DFT results

C3 Si2 in R3m, no. 160
functional: GFN1-xTB (tight binding)
remark: doubtful: it relaxed to a cell whose proportions differ from the given one's by over 8%
D(E) averaged from about 0.2 eV below to about 0.2 eV above E_F: 0.119 states/eV per atom

RuO2 (ruthenium(IV) oxide) in P4_2/mnm, no. 136, (001)-plane biaxial strain: +1.2%
functional: DFT (PBEsol)
D(E) averaged from about 0.2 eV below to about 0.2 eV above E_F: 0.611 states/eV per atom
strain energy: 3.467 meV/atom
average in-plane stress (tensile positive): 4.743 GPa

NbNi3 in Pmmn, +2.4% biaxial strain in the (010) plane, other dimensions held
functional: r2SCAN meta-GGA
D(E) averaged from about 0.2 eV below to about 0.2 eV above E_F: 0.641 states/eV per atom
strain energy: 20.66 meV/atom
average in-plane stress (tensile positive): 11.24 GPa

Au1 Cu1 Sb1 in Pmm2, no. 25, (001)-plane biaxial strain: -1.5%
functional: DFT (PBEsol)
D(E) averaged from about 0.2 eV below to about 0.2 eV above E_F: 0.383 states/eV per atom
strain energy: 1.417 meV/atom
average in-plane stress (tensile positive): -0.748 GPa

C2 N2 Nb3 Ta1 in R-3m, no. 166, +1.6% biaxial strain in (0001), no Poisson relaxation
functional: DFT (PBE)
D(E) averaged from about 0.2 eV below to about 0.2 eV above E_F: 0.426 states/eV per atom
strain energy: 11.74 meV/atom
average in-plane stress (tensile positive): 10.54 GPa

MoMn in Cmmm, +1% uniaxial strain along [100]
functional: DFT (PBEsol)
D(E) averaged from about 0.2 eV below to about 0.2 eV above E_F: 0.987 states/eV per atom
mean Fermi velocity ⟨v_F⟩: 4.282 10⁵ m/s
DOS spin polarization near E_F: 38.09 %
maximum local spin moment: 1.554 μB
strain energy: 0.702 meV/atom
axial stress under uniaxial loading (tensile positive): 1.651 GPa

Ge1 O4 W1 in I-4m2, no. 119
functional: DFT (PBE)
D(E) averaged from about 0.2 eV below to about 0.2 eV above E_F: 0.107 states/eV per atom

Cu1 Fe1 P1 in P-62m, no. 189
functional: DFT (PBE)
D(E) averaged from about 0.2 eV below to about 0.2 eV above E_F: 0.514 states/eV per atom
DOS spin polarization near E_F: 7.07 %
maximum local spin moment: 1.931 μB

Nb1 S1 Se3 W1 in P3m1, no. 156
functional: DFT-LDA
D(E) averaged from about 0.2 eV below to about 0.2 eV above E_F: 0.497 states/eV per atom

γ′-Ni3Al in Pm-3m
functional: r2SCAN meta-GGA
D(E) averaged from about 0.2 eV below to about 0.2 eV above E_F: 0.586 states/eV per atom
mean Fermi velocity ⟨v_F⟩: 3.092 10⁵ m/s
DOS spin polarization near E_F: -63.97 %
maximum local spin moment: 0.328 μB
measured: ordered moment 0.075 μB (cubic Cu3Au type (L1_2), for Ni, magnetisation)

Ga1 Mg2 Ni3 in R-3m, no. 166, uniaxial strain ∥ [1-100]: +4.5%
functional: DFT (PBEsol)
D(E) averaged from about 0.2 eV below to about 0.2 eV above E_F: 0.474 states/eV per atom
strain energy: 13.85 meV/atom
axial stress under uniaxial loading (tensile positive): 7.238 GPa

hcp Au in P63/mmc, -0.8% biaxial strain in the (11-20) plane
functional: PBE+D3
D(E) averaged from about 0.2 eV below to about 0.2 eV above E_F: 0.308 states/eV per atom
mean Fermi velocity ⟨v_F⟩: 12.13 10⁵ m/s
average in-plane stress (tensile positive): 0.002 GPa